Computed values

Calculations on ordered BaZr0.5Ti0.5O3 [P4mm] with GW (G0W0@PBEsol) yield a calculated band gap of 4.01 eV. In the lab, BaZr0.5Ti0.5O3 (alloy, Pm-3m) shows a band gap of 3.3 eV (diffuse reflectance). Calculations on CuIr2 [I4/mcm] (+2% (001) biaxial strain) with DFT-PBEsol yield a calculated band gap of 0.00 eV. Calculations on 6H-CSi (input structure: variant 1 in space group P63mc) with DFT-PBE yield a calculated band gap of 2.02 eV. When CSi (P63mc) is measured, the band gap is 3.03 eV (6H, 0 K, indirect). With GW (G0W0@PBE), we obtain for WMo3S8 [Cm] (remark: doubtful: the k-points may have missed a band edge, or a crossing of bands) a calculated band gap of 1.28 eV. With HSE06@PBE, we obtain for ordered Ge0.5Si0.5O2 [Cmmm] (+2.4% (001) biaxial strain) a calculated band gap of 4.74 eV. With GW (G0W0@PBE), we obtain for antifluorite Li2Te a calculated band gap of 3.71 eV. Calculations on Li6S2HCl [C2] with HSE06@PBE yield a calculated band gap of 4.27 eV. Calculations on Na [Im-3m] with r2SCAN+SOC yield a calculated band gap of 0.00 eV. Experiment gives Na (Im-3m) a band gap of 0 eV (bcc, a metal, no gap). Calculations on ordered Mg0.25Cd0.5Hg0.25Te [Pm] (uniaxially strained by -2.25% along [010], zero transverse strain) with DFT-PBEsol yield a calculated band gap of 0.60 eV. With DFT-PBE, we obtain for O2Ta [Fm-3m] (6 GPa) a calculated band gap of 0.00 eV. In the lab, O2Ta (P42/mnm) shows a band gap of 0.3 eV (film, spectroscopic ellipsometry). With DFT-PBEsol, we obtain for cubic O3PbTi a calculated band gap of 1.55 eV. With DFT (LDA), we obtain for Al2GaN4Y [C2/m] (at the lattice parameters of YScAl2N4) a calculated band gap of 1.67 eV. With HSE06@PBE, we obtain for cinnabar-type HgO a calculated band gap of 2.19 eV. Measurements on HgO (Pnma) find a band gap of 2.19 eV (photoconductivity). Calculations on In5N6Y [P31m] with DFT-PBEsol yield a calculated band gap of 0.51 eV. Calculations on ordered Ta0.2Nb0.8N [Amm2] (-0.8% (001) biaxial strain) with DFT-PBEsol yield a calculated band gap of 0.00 eV. With PW91, we obtain for GeSSe [Cc] a calculated band gap of 1.92 eV.